We ran PBE on Au1 Cu1 Ge2 (P-3m1) ((10-10) plane strained biaxially by +1%) and found that its average volume per atom is 18.1 Å³ per atom. When Ge2ZrHfO6 (Pmm2) is calculated with PET-MAD-S 1.6 (machine-learned potential), the average volume per atom is 13.9 Å³ per atom. When Al7 Ga1 N8 (Pmm2) is calculated with SevenNet-0 (machine-learned potential), the average volume per atom is 10.8 Å³ per atom. When GeSiCSn (Cm) (-1.5% biaxial strain in the (001) plane) is calculated with PET-MAD-S 1.6 (machine-learned potential), the average volume per atom is 17.9 Å³ per atom. We ran PBEsol on Al5 In2 Sb7 (I-4m2) and found that its average volume per atom is 30.8 Å³ per atom. We ran LDA on Al1 Ga1 N2 (P3m1) ((11-20) plane strained biaxially by -0.75%) and found that its average volume per atom is 10.6 Å³ per atom. When As2 Ca1 Cd2 (P-3m1) is calculated with PBE, the average volume per atom is 24.9 Å³ per atom. In experiments on it, the volume is 23.99 Å³/atom (diffraction). When Ge1 Sb2 Se2 Te2 (R3m) (under uniaxial strain of -1% in the [11-20] direction) is calculated with rev-vdW-DF2, the average volume per atom is 28.4 Å³ per atom. When N2 Nb1 Ta1 (Pmm2) is calculated with PBEsol, the average volume per atom is 10.7 Å³ per atom. When As1 B1 In1 N1 (P3m1) is calculated with PBE, the average volume per atom is 15.3 Å³ per atom. When Al1 Lu1 O3 (R3c) is calculated with PBE, the average volume per atom is 10.3 Å³ per atom. When Li (Im-3m) (started as bcc) is calculated with PET-OMat-S (machine-learned potential), the average volume per atom is 20.2 Å³ per atom. Experimentally, it has a volume of 21.05 Å³/atom (20 K, diffraction). We ran PBE on As2 Ga1 Tl1 (P4/mmm) and found that its average volume per atom is 23.9 Å³ per atom. When Co4 Mg1 Ni1 O8 (F-43m) is calculated with PET-OMat-S (machine-learned potential), the average volume per atom is 9.6 Å³ per atom. When Co2 Fe1 Ni1 (P4/mmm) ((001) plane strained biaxially by +1.2%) is calculated with SevenNet-0 (machine-learned potential), the average volume per atom is 10.2 Å³ per atom. We ran PBE on RhCu (Cmmm) (at 3 GPa) and found that its average volume per atom is 13.2 Å³ per atom.